Calculated properties

According to PBEsol, tetragonal MgInAlTe$_4$ (magnesium indium aluminum telluride) in I$\bar{4}$, tetragonal has an atomic volume of 32.9 Å³/atom.
At the HSE06 level, tetragonal ordered CaS$_{0.75}$Se$_{0.25}$ in P4/mmm, tetragonal shows an atomic volume of 23.9 Å³/atom.
Experiment gives Sr2ZnN2 (I4/mmm) a volume of 19.24 Å³/atom (diffraction). At the r2SCAN+D3(BJ) level, monoclinic Sr$_2$ZnN$_2$ (strontium zinc nitride) in C2/m, monoclinic shows an atomic volume of 18.7 Å³/atom.
In the lab, Cs2TeBr6 (Fm-3m) shows a volume of 35.71 Å³/atom (diffraction). At the LDA level, vacancy-ordered double perovskite cesium tellurium bromide shows an atomic volume of 32.7 Å³/atom.
According to optB88-vdW, 1T-hafnium disulfide (at 8 GPa) has an atomic volume of 19.5 Å³/atom.
According to PET-MAD-S 1.6 (machine-learned potential), CaAg2In in Fm-3m has an atomic volume of 21.5 Å³/atom.
According to SevenNet-0 (machine-learned potential), tetragonal RuRh$_2$Zn intermetallic in I$\bar{4}$m2, tetragonal has an atomic volume of 14.0 Å³/atom.
When SrV2O6 (Pnma) at ambient pressure is measured, the volume is 12.49 Å³/atom (diffraction). According to PET-MAD-S 1.6 (machine-learned potential), monoclinic strontium metavanadate (SrV$_2$O$_6$) in C2/m, monoclinic (at 4 GPa) has an atomic volume of 12.4 Å³/atom.
According to MACE-MPA-0 (machine-learned potential), orthorhombic TiNb$_5$ intermetallic in Cmmm, orthorhombic (at 7.5 GPa) has an atomic volume of 17.2 Å³/atom.
At the optB88-vdW level, tetragonal Mo$_3$W$_2$Ru intermetallic in P4/mmm, tetragonal shows an atomic volume of 15.7 Å³/atom.
According to PBEsol, orthorhombic ordered Cd$_{0.5}$Hg$_{0.25}$Mg$_{0.25}$Te in Pmm2, orthorhombic has an atomic volume of 34.0 Å³/atom.
At the PBEsol level, trigonal La$_3$Tl$_2$Zn intermetallic in P$\bar{3}$m1, trigonal shows an atomic volume of 28.7 Å³/atom.
When K2SrTa2O7 (I4/mmm) at ambient pressure is measured, the volume is 14.42 Å³/atom (diffraction). According to r²SCAN, Ruddlesden–Popper K$_2$SrTa$_2$O$_7$ (at 12 GPa) has an atomic volume of 13.2 Å³/atom.
According to PET-MAD-S 1.6 (machine-learned potential), monoclinic Na$_3$Ag$_2$AuF$_6$ (sodium silver gold fluoride) in C2/m, monoclinic has an atomic volume of 15.1 Å³/atom.
At the HSE06 level, triclinic ordered BeZn$_{1.5}$Cd$_{0.5}$Te$_3$ in P1, triclinic shows an atomic volume of 27.5 Å³/atom.
At the r2SCAN+rVV10 level, Zr3SSeTe4 in P3m1 shows an atomic volume of 28.7 Å³/atom.
According to r²SCAN, monoclinic KHCl$_2$ in C2/c, monoclinic has an atomic volume of 26.7 Å³/atom.
At the PBEsol level, Ni4CdSb in C2/m shows an atomic volume of 13.2 Å³/atom.
At the PBEsol level, monoclinic NbVB$_8$ (niobium vanadium boride) in C2/m, monoclinic (remark: doubtful: it relaxed to a cell whose proportions differ from the given one's by over 8%) shows an atomic volume of 8.4 Å³/atom.
When Zr2Se (Pnnm) is measured, the volume is 19.98 Å³/atom (diffraction). According to MACE-MPA-0 (machine-learned potential), hexagonal Zr$_2$Se (zirconium selenide) in P6$_3$/mmc, hexagonal has an atomic volume of 22.1 Å³/atom.
At the LDA level, cubic WIrGe (tungsten iridium germanide) in F$\bar{4}$3m, cubic shows an atomic volume of 16.9 Å³/atom.
According to SevenNet-l3i5 (machine-learned potential), orthorhombic Ba$_2$CdBi$_2$ intermetallic in Cmc2$_1$, orthorhombic has an atomic volume of 42.3 Å³/atom.
At the BEEF-vdW level, tetragonal YScSb (yttrium scandium antimonide) in P4/nmm, tetragonal shows an atomic volume of 25.7 Å³/atom.
According to AM05, cubic FeIr$_7$ intermetallic in Fm$\bar{3}$m, cubic (remark: not the ground state) has an atomic volume of 13.7 Å³/atom.